Calculated properties

## orthorhombic Sc<sub>5</sub>Si<sub>2</sub>Te<sub>2</sub> (space group #64)
PBEsol, quasi-harmonic to first order results
orientationally averaged linear TEC α at T = 300 K (GGA-PBEsol): 11.8 ×10⁻⁶ K⁻¹
linear thermal expansivity α averaged from 300 K to 1000 K using the PBEsol functional: 12.7 ×10⁻⁶ K⁻¹
GGA-PBEsol mean Grüneisen coefficient at 300 K: 1.50
α<sub>V</sub> B<sub>T</sub> (300 K, PBEsol): 2.84 MPa/K

## GaAs
PBEsol, quasi-harmonic to first order results
orientationally averaged linear TEC α at T = 300 K (GGA-PBEsol): 6.3 ×10⁻⁶ K⁻¹
linear thermal expansivity α averaged from 300 K to 1000 K using the PBEsol functional: 6.8 ×10⁻⁶ K⁻¹
GGA-PBEsol mean Grüneisen coefficient at 300 K: 0.76
α<sub>V</sub> B<sub>T</sub> (300 K, PBEsol): 1.29 MPa/K
experiment: linear thermal expansion coefficient = 5.73 10⁻⁶/K (295 K), Grüneisen parameter = 0.72 (298 K)

## epsilon-FeSi (space group P213)
PBEsol, quasi-harmonic to first order results
orientationally averaged linear TEC α at T = 300 K (GGA-PBEsol): 7.4 ×10⁻⁶ K⁻¹
linear thermal expansivity α averaged from 300 K to 1000 K using the PBEsol functional: 8.6 ×10⁻⁶ K⁻¹
GGA-PBEsol mean Grüneisen coefficient at 300 K: 1.58
α<sub>V</sub> B<sub>T</sub> (300 K, PBEsol): 5.21 MPa/K
experiment: linear thermal expansion coefficient = 13 10⁻⁶/K (298 K)